LiW4Si9P15 [P-3m1]
functional: HSE06
calculated electronic band gap: 1.06 eV

Cs12Bi3CuO11 [P1]
functional: r2SCAN+rVV10
net magnetic moment μ: 0.00 μB/atom

Ba3(AsO4)2 (barium arsenate) [R-3m]
functional: r2SCAN's harmonic phonons
ΔEg(ZPR) at fixed lattice constants with r²SCAN phonons: -632 meV
fixed-cell band-gap renormalisation at 300 K using r2SCAN phonons: -977 meV

Ga(OH)2F [P21/c]
functional: HSE06
volume: 8.5 Å³ per atom

Rb2HgH4 [P21/m]
functional: r²SCAN
shear modulus G: 4 GPa
Young's modulus E: 11 GPa

Sr2HgTeO6 [P21/c]
functional: r²SCAN
ΔEf: -1.95 eV atom⁻¹

Sc2Ir3Al9 [C2/c]
functional: r²SCAN
net magnetic moment μ: 0.00 μB/atom

Ge3Sb2O9 [P63/m]
functional: HSEsol
calculated electronic band gap: 4.56 eV

CaY2Th4Se12 [P-31m]
functional: r2SCAN+rVV10
net magnetic moment μ: 0.00 μB/atom

RbMgBi [P4/nmm]
functional: r²SCAN
shear modulus G: 13 GPa
Young's modulus E: 31 GPa

Pt8Al [I4/mmm], (3 0 1) surface plane
functional: r²SCAN
adsorption energy of intact H2O (r²SCAN): -0.78 eV

Hf3O3N2 [Cmc21]
functional: HSE06
calculated min. direct gap: 4.62 eV

MgBe3Te4 [P63mc]
functional: derived from a search for surface states (r2SCAN+rVV10)
remark: may differ on a face or cut of like energy
fraction of the bulk semilocal band gap retained at the surface: 90 %

HgCd2 [P-3m1]
functional: r2SCAN+rVV10
density ρ: 10.71 g/cc
cohesive energy Ec: 1.13 eV atom⁻¹
total density of states (TDOS) at EF: 0.319 per eV per atom

MAB phase Mn2AlB2 [Cmmm], double counting: fixed, kelvin: 600
functional: r2SCAN+DMFT at 600 K with a fixed double counting, paramagnetic
calculated paramagnetic-phase band gap from dynamical mean-field theory: 0.0 eV
lab value: Mn2AlB2 (Cmmm): band gap = 0 eV (metallic, no gap)

Ba3Sr9Bi4I6Br6 [C2]
functional: HSE06
volume: 43.9 Å³ per atom